DFT results

## ZnPb₃S₃Se [Pm, no. 6]
DFT (PBEsol) results
energy of formation: -0.43 eV/atom

## Ni₆FeMn [P4/mmm, no. 123], +3% [001] uniaxial strain
DFT (r2SCAN) results
net moment: 1.32 μB/atom

## HfZrCN [R3m]
DFT (LDA) results
volume: 11.8 Å³/atom

## Al₁₂Ti₃Sc [P4mm, no. 99]
DFT (PBE) results
density of states within about 0.4 eV of the Fermi level: 0.356 states/eV per atom

## Hg3ZnSe4 [P3m1]
Stillinger-Weber (force field) results
volume: 26.6 Å³/atom

## GeSi₂O₆ [C222, no. 21], -1.5% [001] uniaxial strain
DFT (PBEsol) results
computed band gap: 4.37 eV

## BiGaNi₂ [Pmn2₁, no. 31], ε_biax = +1.6% in the (001) plane
DFT (PBE) results
density of states within about 0.2 eV of the Fermi level: 0.597 states/eV per atom
energy relative to the unstrained cell: 2.497 meV/atom
mean in-plane stress, positive in tension: 1.699 GPa

## yttrium niobate [P4̄m2, no. 115]
HSE06@PBE results
computed band gap: 3.79 eV
experimental value: YNbO4 (C2/c): band gap 4.4 eV (transmittance)